Computed values

Task: estimate the DFT-PBEsol result for Ru3SnC (Pm-3m).
Answer: mean atomic volume 13 Å³/atom

Task: estimate the EAM (force field) result for NiCu3 (Cmmm) (at 4.5 GPa).
Answer: mean atomic volume 11 Å³/atom

Q: What does DFT-PBEsol give for Ge9Si2C5 (Pm) (at 4 GPa)?
A: The mean atomic volume is 15 Å³/atom.

Task: estimate the PBE+U result for V7ZnO12 (P-1).
Answer: mean atomic volume 11 Å³/atom

Q: What does PET-MAD-S 1.6 (machine-learned potential) give for CoPt2RuSi8 (P2/m, #10) (pressurized to 2.5 GPa)?
A: The mean atomic volume is 15 Å³/atom.

Q: What does PET-OMAD-S (machine-learned potential) give for ordered Mg0.25Zn0.75O (P3m1, #156)?
A: The mean atomic volume is 12 Å³/atom.

Task: estimate the DFT-PBE result for Co2CrGa16Y4 (P4/mmm, #123).
Answer: mean atomic volume 18 Å³/atom

In experiments on unstrained GaP (F-43m), the volume is 20.24 Å³/atom (diffraction).
Q: What does GFN1-xTB (tight binding) give for 2H-gallium phosphide (+1% uniaxial strain parallel to [1-100])?
A: The mean atomic volume is 23 Å³/atom.

Task: estimate the DFT (LDA) result for AlC3RuTi5 (R3m, #160) (+1% uniaxial strain parallel to [0001]).
Answer: mean atomic volume 12 Å³/atom

In the lab, Zr (P63/mmc) shows a volume of 23.28 Å³/atom (diffraction).
Task: estimate the DFT-PBEsol result for hexagonal close-packed zirconium.
Answer: mean atomic volume 22 Å³/atom

Task: estimate the DFT (LDA) result for Bi2Pb2Se5 (P-3m1, #164).
Answer: mean atomic volume 27 Å³/atom

Task: estimate the rVV10 result for AsGa2I (P3m1, #156).
Answer: mean atomic volume 33 Å³/atom